With TASK, we obtain for Al3PAs2 (Imm2) a calculated smallest direct gap of 2.542 eV.

With evGW0@r²SCAN, we obtain for monoclinic AlLi5O4 (P2/m) a calculated energy band gap of 8.42 eV.

Calculations on trigonal Ga3InN3As (P3m1) with PBEsol (remark: without LO-TO splitting) yield an ω_max(Γ) of 626 cm-1.

With HSE06, we obtain for orthorhombic Mo3Nb (Immm) (under 8 GPa pressure) a cell volume per atom of 15.5 Å^3/atom.

With SG4, we obtain for cubic AlWSr2O6 (Fm-3m) a DOS within ~0.4 eV of E_F of 0.410 states/eV per atom.

With r²SCAN+D3(BJ), we obtain for 1T-TaS2 (uniaxial strain ∥ [11-20]: +2.4%) a cell volume per atom of 19.6 Å^3/atom. In the lab, unstrained TaS2 (Fmm2) shows a volume of 35.06 Å³/atom (diffraction).

With PBEsol, we obtain for Cs4HCl2Br (P2/m) (remark: doubtful) an electron effective mass m* of 0.67 m₀.

Calculations on hexagonal Ti3Zr3Ge2Si (P-62m) with r2SCAN yield a cell volume per atom of 17.9 Å^3/atom.

With MACE-MPA-0 (machine-learned potential), we obtain for Y6BiO12 (R-3) (-3% biaxial strain in the (11-20) plane) (remark: without LO-TO splitting) an ω_max(Γ) of 635 cm-1.

With HSE06, we obtain for tetragonal ordered Cd0.8Mg0.2S (I-4m2) a calculated energy band gap of 2.44 eV.

With PBEsol, we obtain for orthorhombic W3S8O (Cmmm) (under 6 GPa pressure) a DOS within ~0.4 eV of E_F of 0.518 states/eV per atom.

Calculations on cubic BP (-2.4% biaxial strain parallel to (111)) with PET-MAD-S 1.6 (machine-learned potential) yield a cell volume per atom of 11.2 Å^3/atom. Experimentally, unstrained BP (F-43m) has a volume of 11.77 Å³/atom (diffraction).